Task: estimate the B3LYP result for CsZn4P2As in P4/mmm.
Answer: calculated smallest direct gap 1.193 eV

Q: What does LDA give for tetragonal CaAg$_{2}$CuF$_{8}$ in #82?
A: The density of states within about 0.4 eV of the Fermi level is 0.493 states/eV per atom and the largest spin moment on one atom is 0.000 μB.

Q: What does PBEsol give for rhombohedral ordered Hg$_{0.25}$Zn$_{0.75}$S in #160?
A: The mean electron mass is 0.12 electron masses.

Q: What does PBEsol give for MnRh2In in P4/mmm (-2% biaxial strain in the (001) plane)?
A: The lowest optical phonon at the zone centre (negative if imaginary) is 130.9 cm⁻¹.

Task: estimate the MS1 result for tetragonal Nb$_{2}$V$_{2}$Si$_{4}$As$_{3}$P in #107.
Answer: volume 14.9 Å³ per atom

Q: What does PBEsol+SOC give for CoPt4Ni2Cu in P4mm?
A: The density of states within about 0.2 eV of the Fermi level is 1.220 states/eV per atom, the largest spin moment on one atom is 1.864 μB and the largest orbital moment on one atom, in size is 0.065 μB.

Q: What does GFN1-xTB (tight binding) give for tetragonal PbGeSi$_{4}$N$_{8}$ in #82 (under +4.5% shear between [100] and [001])?
A: The calculated band gap is 2.12 eV.

Q: What does r²SCAN+rVV10 give for tetragonal WPtCu in #107?
A: The volume is 14.0 Å³ per atom.

Q: What does r2SCAN give for Mg6Pd2AlGa in Pmm2 (-0.5% uniaxial strain along [010])?
A: The lattice constant a is 4.505 Å, the lattice constant b is 7.877 Å, the lattice constant c is 5.347 Å, the density is 3.985 g/cm³, the mean distance to the nearest neighbour is 2.600 Å and the shortest distance from Ga to its first shell of neighbours is 2.499 Å.

Task: estimate the MACE-MPA-0 (machine-learned potential) result for orthorhombic ordered Sn$_{0.5}$Ge$_{0.2}$Si$_{0.3}$ in #44.
Answer: bulk modulus 55 GPa

Q: What does PBEsol+DMFT give for tetragonal Hf$_{2}$Fe$_{2}$In in #127 (with the lattice vectors of Ti$_{2}$Fe$_{2}$In)?
A: The largest lasting moment of a d shell in the paramagnet is 0.596 μB, the largest instantaneous moment of a d shell is 1.771 μB and the mass enhancement of the quasiparticles is 1.655.

Q: What does GW (G0W0@HSE06) give for monoclinic yttrium oxide (biaxial ε$_{∥}$ = +3%, (010) plane)?
A: The calculated smallest direct gap is 6.131 eV.
As measured, unstrained Y2O3 (Ia-3) has a band gap of 5.6 eV (approximate).

Task: estimate the rev-vdW-DF2 result for tetragonal calcium indate in #139.
Answer: lowest optical phonon at the zone centre (negative if imaginary) 64.93 cm⁻¹

Task: estimate the r²SCAN+rVV10 result for tetragonal GeSnO$_{2}$Br$_{2}$ in #99.
Answer: density of states within about 0.2 eV of the Fermi level 0.491 states/eV per atom

Q: What does r²SCAN+rVV10 give for monoclinic MnRuBr$_{6}$ in #12?
A: The density of states within about 0.2 eV of the Fermi level is 0.332 states/eV per atom, the spin polarisation near the Fermi level is -9.61 % and the largest spin moment on one atom is 4.417 μB.

Q: What does vdW-DF3-opt2 give for NaHgF3 in R3c?
A: The mean electron mass is 0.47 electron masses.

Q: What does mBEEF give for tetragonal CdTaNi$_{2}$ in #123?
A: The volume is 14.7 Å³ per atom.

Task: estimate the rVV10 result for triclinic C$_{10}$H$_{15}$N$_{3}$O$_{8}$ in #1 (remark: doubtful).
Answer: hole mass (harmonic mean over directions) 5.202 m_e

Task: estimate the PET-OMAD-S (machine-learned potential) result for orthorhombic LaPdSi$_{2}$ in #63 (remark: without LO-TO splitting).
Answer: top optical phonon 360 cm⁻¹

Q: What does r²SCAN+SOC give for Cu9Zn2Ge in P4/mmm?
A: The energy of formation is -0.04 eV per atom.

Q: What does r²SCAN+D3(BJ) give for rhombohedral Sn$_{2}$PSe$_{2}$ in #166 (uniaxial strain ∥ [11$\bar{2}$0]: +0.8%)?
A: The density of states within about 0.2 eV of the Fermi level is 0.219 states/eV per atom, the energy relative to the unstrained cell is 0.522 meV/atom and the uniaxial stress, positive in tension is 0.794 GPa.

Q: What does r²SCAN+rVV10+SOC give for monoclinic C$_{2}$H$_{4}$O$_{2}$SSe in #7 (pressure: 1.5 GPa)?
A: The calculated smallest direct gap is 3.407 eV.

Q: What does PBEsol give for triclinic Hf$_{2}$Ti$_{7}$C$_{6}$ in #1?
A: The energy of formation is -0.79 eV per atom.

Q: What does r2SCAN give for Hf3CdHg2Ga6 in C2/m (at 9 GPa)?
A: The density of states within about 0.4 eV of the Fermi level is 0.276 states/eV per atom.

Q: What does SevenNet-l3i5 (machine-learned potential) give for Ca2SeF2 in P-3m1?
A: The bulk modulus is 55 GPa.

Task: estimate the r2SCAN result for rhombohedral La$_{2}$FeTe in #166 (with the lattice vectors of La$_{2}$GaTe).
Answer: mean distance to the nearest neighbour 3.171 Å and mean distance from the Fe site to its 6 nearest neighbours 3.124 Å

Q: What does PET-OMat-S (machine-learned potential) give for trigonal RuRhCo in #156?
A: The elastic constant C44 is 103.0 GPa, the Poisson's ratio (Hill average) is 0.248, the longitudinal speed of sound in a polycrystal is 5.763 km/s, the transverse speed of sound in a polycrystal is 3.337 km/s and the elastic Debye temperature is 468.2 K.

Q: What does PBEsol give for tetragonal silver thiophosphate in #121 (biaxial ε$_{∥}$ = -1%, (001) plane)?
A: The volume is 20.7 Å³ per atom.
As measured, unstrained Ag3PS4 (Pmn21) has a volume of 21.32 Å³/atom (diffraction).

Q: What does HSE06 give for WPt4Ni3 in I4/mmm (remark: doubtful: it includes the strain energy of another functional's geometry)?
A: The energy of formation is -0.12 eV per atom.

Task: estimate the BLYP result for orthorhombic molybdenum dioxide in #60 (remark: doubtful: it includes the strain energy of another functional's geometry).
Answer: energy relative to the Pa-3 structure -221.3 meV/atom

Task: estimate the r2SCAN result for tetragonal Mn$_{5}$Rh in #123.
Answer: volume 15.3 Å³ per atom

Task: estimate the PBEsol result for monoclinic BaSb$_{3}$ in #14 (remark: doubtful: the gap is so narrow that the bands may be inverted).
Answer: hole mass (harmonic mean over directions) 0.413 m_e